Calculated properties

When Sr<sub>2</sub>HfSnO<sub>6</sub> in P4/mmm, #123 (at 12 GPa) is calculated with LDA, the ΔV/V<sub>0</sub> is -5.635 %.
We ran HSE06@PBE on HfF2I2 in Cmmm (+1.6% uniaxial strain along [100], other dimensions held) and found that its calculated E<sub>gap</sub> is 2.82 eV.
We ran PET-OMat-S (machine-learned potential) on ordered Ta<sub>0.5</sub>Nb<sub>0.5</sub>N in Pmm2, #25 and found that its heat of formation is -1.17 eV/atom.
We ran GGA-PBE on ordered Hf<sub>0.5</sub>Zr<sub>0.5</sub>NbN<sub>2</sub> in Pmm2, #25 and found that its average volume per atom is 11.2 Å³ per atom.
We ran rigid-ion Morse (force field) on α-PbO2-type SnO<sub>2</sub> (+2% biaxial strain in the (010) plane, other dimensions held) and found that its strain energy is 13.78 meV per atom and its average in-plane stress (tensile positive) is 8.912 GPa.
When Cs<sub>2</sub>Se in P6<sub>3</sub>/mmc, #194 (at 1 GPa) is calculated with rVV10, the effective mass of electrons is 0.28 m₀.
We ran LDA on a 2D sheet of YCI (+2.4% biaxial strain in its plane) and found that its calculated E<sub>gap</sub> is 0.00 eV.
When WZrSeTe3 in P3m1 (-2.25% uniaxial strain along [1-100], other dimensions held) is calculated with rev-vdW-DF2, the calculated E<sub>gap</sub> is 0.00 eV.
When In<sub>4</sub>Al<sub>2</sub>P<sub>5</sub>Sb in Pm, #6 (-3% uniaxial strain along [001]) is calculated with PBE+D3(BJ), the m<sub>h</sub>* (harmonic average over directions) is 0.192 m₀, the strain energy is 7.537 meV per atom and the uniaxial stress σ (positive in tension) is -3.187 GPa.
We ran TPSS on CdGe2ZnSe4 in P4mm (at 3 GPa) and found that its calculated E<sub>gap</sub> is 0.00 eV.
When Al<sub>3</sub>AsSb<sub>2</sub> in Imm2, #44 is calculated with GGA-PBE, the maximum first-shell bond length around antimony is 2.696 Å.
We ran GGA-PBEsol on HfNbTi<sub>2</sub>Si<sub>4</sub> in Pmmm, #47 (+2% biaxial strain in the (001) plane, other dimensions held) and found that its ⟨d<sub>NN</sub>⟩ is 2.618 Å, its shortest Si–X distance (X in the first shell) is 2.583 Å and its maximum first-shell bond length around silicon is 3.007 Å.
When ordered Ta<sub>0.5</sub>Nb<sub>0.5</sub>P in Imm2, #44 is calculated with PET-MAD-S 1.6 (machine-learned potential), the softest optical mode frequency at q = 0 (negative if unstable) is 147.6 cm-1.
When InAlAsBi in Pmm2, #25 (on the lattice of InAlAsSb) is calculated with GGA-PBE, the ⟨d<sub>NN</sub>⟩ is 2.604 Å and the average distance from the Bi site to its 4 nearest neighbors is 2.776 Å.
When ordered AlSb<sub>0.75</sub>As<sub>0.25</sub> in Amm2, #38 is calculated with PBE+D3, the average volume per atom is 28.1 Å³ per atom.
We ran MACE-MPA-0 (machine-learned potential) on chalcopyrite AgGaSe2 in I-42d and found that its average volume per atom is 25.8 Å³ per atom. Experiment gives it a volume of 24.26 Å³/atom (diffraction).
We ran r²SCAN on HfMnGe in P-62m (+0.75% uniaxial strain along [0001]) and found that its calculated E<sub>gap</sub> is 0.00 eV.
When Lu<sub>2</sub>ScAlO<sub>6</sub> in P4/mmm, #123 is calculated with GGA-PBE, the heat of formation is -3.00 eV/atom.
When Ba<sub>2</sub>NbPbO<sub>6</sub> in P4/mmm, #123 (at 2.5 GPa) is calculated with GGA-PBEsol, the average DOS within approximately ±0.2 eV of the Fermi level is 0.083 states/eV per atom.
We ran r²SCAN on simple cubic BaBiO<sub>3</sub> and found that its average volume per atom is 16.8 Å³ per atom. As measured, BaBiO3 (C2/m) has a volume of 16.35 Å³/atom (diffraction).
We ran PET-MAD-S 1.6 (machine-learned potential) on GeSc<sub>4</sub>Te<sub>7</sub> in P-3m1, #164 (remark: doubtful: it includes the strain energy of another functional's geometry) and found that its heat of formation is -1.16 eV/atom.
When InB2N3 in Fmm2 is calculated with rVV10, the m<sub>h</sub>* (harmonic average over directions) is 1.129 m₀.
When Mn3AlC in Pm-3m (no spin) is calculated with LDA (VWN) (remark: doubtful: it includes the strain energy of another functional's geometry), the energy relative to the FM-initialized state is 68.19 meV per Mn atom.
We ran PET-OMAD-S (machine-learned potential) on MgCd2ZnS4 in P3m1 and found that its heat of formation is -0.86 eV/atom.
We ran GGA-PBE on EuAl<sub>2</sub>Si<sub>2</sub> in P-3m1, #164 (+1.5% uniaxial strain along [0001]) (remark: doubtful) and found that its average DOS within approximately ±0.2 eV of the Fermi level is 0.612 states/eV per atom and its spin polarization ratio near the Fermi energy is 77.18 %.
We ran GGA-PBE on InAuSb<sub>2</sub> in P3m1, #156 and found that its average volume per atom is 32.8 Å³ per atom.
When 1T-SnSe2 in P-3m1 (+2.25% uniaxial strain along [11-20], other dimensions held) is calculated with GW (G0W0@PBE), the calculated E<sub>g</sub> (direct) is 1.076 eV. Measurements on unstrained SnSe2 (P-3m1) find a smallest direct gap of 1.62 eV (optical measurement).
When SnMoS<sub>4</sub> in P-6m2, #187 (+0.75% biaxial strain in the (0001) plane) is calculated with PBE+D3(BJ), the strain along the (0001) plane normal is -0.226 %.
We ran r²SCAN on Y<sub>2</sub>Ti<sub>2</sub>O<sub>5</sub>S<sub>2</sub> in I4/mmm, #139 (at 4 GPa) and found that its cell length a is 3.748 Å, its c lattice constant is 22.68 Å, its density ρ is 4.353 g/cm³ and its ⟨d<sub>NN</sub>⟩ is 2.138 Å. Experimentally, Y2Ti2O5S2 (I4/mmm) at ambient pressure has a = 3.777, c = 22.78 Å (powder X-ray diffraction).
We ran LDA on YSc<sub>2</sub>In<sub>2</sub>N<sub>5</sub> in P-1, #2 (remark: doubtful: it includes the strain energy of another functional's geometry) and found that its energy difference ΔE with respect to the C2/m ordered configuration is 10.99 meV per atom.
We ran MACE-MPA-0+D3(BJ) (machine-learned potential) on ordered ZnS<sub>0.5</sub>Se<sub>0.5</sub> in P-4m2, #115 (P-4m2 order with 67% unlike pairs) and found that its average volume per atom is 21.1 Å³ per atom.
We ran PBE+D3(BJ) on rhombohedral Sb (-2% biaxial strain in the (0001) plane) and found that its average volume per atom is 29.3 Å³ per atom. In experiments on unstrained Sb (R-3m), the volume is 30.21 Å³/atom (299 K, diffraction).